{"formula": "tetragonal IrNi4", "sg": "I4/m", "xc": "PET-OMat-S (machine-learned potential)", "compression modulus [GPa]": 221}
{"formula": "ScCuIn", "sg": "P63/mmc", "xc": "DFT (r2SCAN)", "V/N [Å^3/atom]": 18.7}
{"formula": "monoclinic Hf4SnSe9Te", "sg": "Cm", "case": "isolated sheet, 2 layers", "xc": "HSE06+D3", "electron affinity [eV]": 5.20}
{"formula": "rhombohedral Mg2Pb3S4Se", "sg": "R-3m", "case": "(11-20) surface, 6.0 Å film", "xc": "DFT (PBEsol)", "surface energy [J/m^2]": 0.63}
{"formula": "cubic Fr3IrF6", "sg": "Fm-3m", "case": "neutral Ir monovacancy (VIr), 40-atom cell", "xc": "DFT (PBEsol)", "total magnetic moment per cell [μB]": 3, "largest atomic spin magnetic moment [μB]": 0.555}
{"formula": "tetragonal CdZn2O3", "sg": "I-4m2", "xc": "hybrid DFT (HSE06)", "theoretical largest gap near EF [eV]": 1.696, "theoretical gap between the highest occupied and lowest unoccupied levels [eV]": 1.696}
{"formula": "Rh3Pt7", "case": "(100) film, about 14 Å thick ({110} on the underlying cubic axes), with Ru for the outermost Pt", "xc": "DFT (r2SCAN)", "remark": "doubtful", "vacuum work function [eV]": 4.39}
{"formula": "rhombohedral germanium monoselenide", "sg": "R-3m", "case": "isolated sheet, 3 layers", "xc": "r2SCAN+rVV10", "remark": "doubtful", "electron affinity [eV]": 3.55, "experiment": "GeSe (Pnma): electron affinity = 4.27 eV (ionisation energy less the band gap)"}